Computed values

orthorhombic zinc sulfide in Pnnm, #58
functional: r2SCAN+rVV10
crystallographic density Dx: 4.01 g cm⁻³
crystal binding energy relative to isolated atoms: 3.29 eV per atom
lab value: ZnS (phase not stated): density = 4.1 g/cm³, cohesive energy = 3.161 eV per atom (atomization energy per formula unit)

rhombohedral Ni2Fe3Mn3Zr4 in R-3m, #166
functional: DFT-r2SCAN
enthalpy of formation: -0.20 eV per atom

cubic In2Pt2O7 in Fd-3m, #227
functional: DFT-r2SCAN
crystallographic density Dx: 9.74 g cm⁻³
energy relative to the most stable decomposition products: -113 meV/atom
crystal binding energy relative to isolated atoms: 4.57 eV per atom

tetragonal Ba5Ge3 in I4/mcm, #140
functional: DFT-r2SCAN
total magnetic moment per atom: 0.00 μB/atom

rhombohedral MgLi4O3 in R-3m, #166
functional: DFT-r2SCAN
r2SCAN electronic dielectric constant: 2.83

ZnNiMn3O8 in R-3m
functional: r2SCAN+U
incompressibility: 121 GPa

cubic Sn2Pt2GeTe2 in F-43m, #216
functional: r2SCAN+rVV10
total magnetic moment per atom: 0.00 μB/atom

tetragonal Sn7Te8 in P4/mmm, #123, (100) surface plane
functional: r2SCAN+rVV10
specific surface energy: 0.33 J/m^2

Nb2O5 in Pnma, compare: structure
functional: RPBE
V0 (RPBE): 15.02 Å³/atom
E_form (GGA-RPBE): -2.512 eV per atom
lab value: Nb2O5 (C2/c): volume = 11.91 Å³/atom (diffraction); Nb2O5 (phase not stated): formation enthalpy = -1945.4 kJ/mol

Hf5CN4 in R-3m
functional: DFT-HSE06
calculated bandgap: 0.00 eV

tetragonal ZrNaSb in P4/nmm, #129
functional: DFT-r2SCAN
shear modulus: 16 GPa
Young's modulus E: 43 GPa

tetragonal WTa3Sn2MgLiO16 in P-421m, #113
functional: DFT-HSE06
calculated bandgap: 4.49 eV

CoAg6Al2 in I4/mmm, (109) surface
functional: DFT-r2SCAN
work function Φ: 4.51 eV

triclinic AuCo7As16O48 in P1, #1
functional: r2SCAN+U
enthalpy of formation: -1.34 eV per atom

orthorhombic ZrBS in Cmcm, #63, (010) surface plane
functional: r2SCAN+rVV10
specific surface energy: 0.30 J/m^2

rhombohedral Tb2Te2S in R-3m, #166
functional: the study of doping limits (r2SCAN+rVV10, against HSE06's band edges)
EF − EV at the p-type doping limit: 0.44 eV
n-type doping limit below the conduction band minimum: -0.86 eV

LiBC in I4/mcm
functional: r2SCAN+rVV10
total magnetic moment per atom: 0.00 μB/atom

cubic PtMgTe in F-43m, #216, (210) surface plane
functional: DFT-r2SCAN
work function Φ: 4.01 eV

monoclinic sodium orthoborate in P21/c, #14
functional: DFT-r2SCAN
shear modulus: 27 GPa
Young's modulus E: 70 GPa

rhombohedral GaCo4Ge3 in R3, #146
functional: DFT-r2SCAN
crystallographic density Dx: 8.88 g cm⁻³
energy relative to the most stable decomposition products: 39 meV/atom
crystal binding energy relative to isolated atoms: 4.24 eV per atom
DOS at EF: 0.19 per eV per atom

trigonal AlGaSe3 in P31c, #159
functional: DFT-HSE06
calculated bandgap: 2.19 eV

rhombohedral Al3LuS6 in R3m, #160
functional: HSE06+D3
average volume per atom: 20.1 Å³/atom

triclinic Sn5In36CuNi17Na in P1, #1, (010) surface plane
functional: DFT-r2SCAN
remark: on the NaIn3 side of (010), C next to Ni, O to In and Na
ΔE‡_diss from CO2(g) (r²SCAN): 0.19 eV
r²SCAN barrier height ΔE‡ for dissociating adsorbed CO2: 0.73 eV
r2SCAN TS energy for CO2 dissociation relative to the gas-phase molecule and clean surface: 0.19 eV
r2SCAN final-state (FS) energy of CO2 split into neighbouring adsorbates: -0.68 eV

NaSr7Ir4Nb4O24 in R3, (11-20) surface
functional: DFT-r2SCAN
specific surface energy: 1.52 J/m^2